Calculated properties

formula, space group, system, experiment, method, remark, result
C12H12CdCl2N2O2, P-1, holes, -, r2SCAN with spin–orbit coupling, -, thermopower S with 1e+18 carriers/cm³ at 900 K 770 uV/K; thermopower S with 1e+19 carriers/cm³ at 900 K 572 uV/K; thermopower S with 1e+20 carriers/cm³ at 900 K 373 uV/K; thermopower S with 1e+21 carriers/cm³ at 900 K 173 uV/K
germanium triphosphide, R-3m, -, volume 17.81 Å³/atom (diffraction), r2SCAN+rVV10, -, V/N 18 A^3/atom
SrMg3TiN4, Cm, at 300 K, -, r2SCAN, -, cubic-to-harmonic force ratio in percent at classical thermal displacements 15; four-phonon scattering as a percentage of all scattering of heat-carrying phonons 6; Wigner coherence term as a percentage of total κL 3
ZrNb(PO4)3, R3c, -, -, r2SCAN, signs depend on the cell's orientation, piezoelectric coefficient e15 0.01 C/m²; piezoelectric coefficient e22 0.06 C/m²; piezoelectric coefficient e31 0.11 C/m²; piezoelectric coefficient e33 0.00 C/m²
GaGeSb, P-3m1, holes, -, r2SCAN with spin–orbit coupling, "The undoped crystal's own electrons and holes change the coefficient by 10 μV/K or more up to 10²⁰ per cm³ at 300 K, up to 10²⁰ at 600 K and up to 10²⁰ at 900 K, and the second set's often at heavier doping and lower temperature too. Those values hang on the overlap, and on giving electrons and holes the same relaxation time. r2SCAN can close a real gap. HSE06 gives these bands no gap", thermopower S with 1e+18 carriers/cm³ at 900 K 0 uV/K; thermopower S with 1e+19 carriers/cm³ at 900 K 2 uV/K; thermopower S with 1e+20 carriers/cm³ at 900 K 28 uV/K; thermopower S with 1e+21 carriers/cm³ at 900 K 71 uV/K
YSc5N6, C2/m, electron carriers, -, r2SCAN with spin–orbit coupling, "The undoped crystal's own electrons and holes change the coefficient by 10 μV/K or more up to 10¹⁹ per cm³ at 600 K and up to 10¹⁹ at 900 K, and the second set's often at heavier doping and lower temperature too. Those values hang on the gap, and on giving electrons and holes the same relaxation time. r2SCAN usually makes a gap too narrow. HSE06 gives these bands a gap of 0.94 eV", peak relaxation-time-normalized power factor at 300 K 10 ×10¹⁰ W/(m K² s); peak relaxation-time-normalized power factor at 600 K 27 ×10¹⁰ W/(m K² s); peak relaxation-time-normalized power factor at 900 K 48 ×10¹⁰ W/(m K² s)
SrCa3V4O12, Pm, -, -, r2SCAN+U, -, total magnetic moment per atom 0.0 μB/atom
BeCdSn2As4, I-4, -, -, r2SCAN and r2SCAN+rVV10, -, highest polar LO phonon frequency 488 cm-1
Cu2ZnSiTe3S, Cm, -, -, r2SCAN, -, "phonon cutoff frequency 436 cm-1; ωLO,max at Γ 436 cm-1; arithmetic mean of the phonon frequencies 165 cm-1; θD (from mean phonon frequency) 316 K; max. phononic bandgap width 61 cm-1; ZPVE 30.7 meV/atom"
Pd2B, Pnnm, -, -, r2SCAN, -, mean coefficient of linear thermal expansion at 100 K 5.8 10⁻⁶/K; mean coefficient of linear thermal expansion at 200 K 8.3 10⁻⁶/K; mean coefficient of linear thermal expansion at 300 K 9.5 10⁻⁶/K; mean coefficient of linear thermal expansion at 400 K 10.1 10⁻⁶/K; mean coefficient of linear thermal expansion at 500 K 10.5 10⁻⁶/K; mean coefficient of linear thermal expansion at 700 K 10.8 10⁻⁶/K
Mg2TiSnO6, R3, at 300 K, -, r2SCAN, -, lattice contribution to the thermal conductivity along a within one grain of size 100 nm 5.7 W m-1 K-1; lattice thermal conductivity along the b axis within a single 100 nm grain 5.7 W m-1 K-1; κL along c in a single 100 nm grain 5.9 W m-1 K-1
zirconium oxyphosphate, Cmce, holes, -, r2SCAN with spin–orbit coupling, -, peak relaxation-time-normalized power factor at 300 K 10 ×10¹⁰ W/(m K² s); peak relaxation-time-normalized power factor at 600 K 19 ×10¹⁰ W/(m K² s); peak relaxation-time-normalized power factor at 900 K 21 ×10¹⁰ W/(m K² s)
Bi2O2(TeO3), Aem2, -, "refractive index 2.35 (smirnite, at 589 nm, least principal value)", HSE06, -, high-frequency dielectric constant 4.84; index of refraction 2.20; birefringence 0.063; R (below Eg) 0.141; high-frequency polarizability α∞ 17.5 Å³ per formula unit
Ga2Ti7O6, C2/m, at 600 K, -, r2SCAN, "metallic, and in good metals electrons carry most of the heat; by r2SCAN, their part is 6.8 W/(m K) at 300 K; the lattice part leaves out scattering by electrons, so may be too high", lattice component of thermal conductivity (κl) 5.1 W m-1 K-1; isotopically pure lattice thermal conductivity 5.1 W m-1 K-1; lattice thermal conductivity at a grain size of 100 nm 3.9 W m-1 K-1; lattice thermal diffusivity αL 1.5 mm²/s; heat capacity at constant volume (Cv) 3.30 MJ/(m³ K); heat-capacity-weighted relative anharmonic linewidth (% of phonon frequency) 1.9
Y3AlC3, Pmma, holes, -, HSE06 with spin–orbit coupling, -, thermopower S with 1e+18 carriers/cm³ at 900 K -3 uV/K; thermopower S with 1e+19 carriers/cm³ at 900 K -3 uV/K; thermopower S with 1e+20 carriers/cm³ at 900 K -3 uV/K; thermopower S with 1e+21 carriers/cm³ at 900 K -8 uV/K
Cu2Mg7O9, P-1, for T = 300 K, -, r2SCAN, -, lattice component of thermal conductivity (κl) 12 W m-1 K-1; isotopically pure lattice thermal conductivity 12 W m-1 K-1; lattice thermal conductivity at a grain size of 100 nm 7.7 W m-1 K-1; lattice thermal diffusivity αL 3.5 mm²/s; heat capacity at constant volume (Cv) 3.37 MJ/(m³ K); heat-capacity-weighted relative anharmonic linewidth (% of phonon frequency) 1.3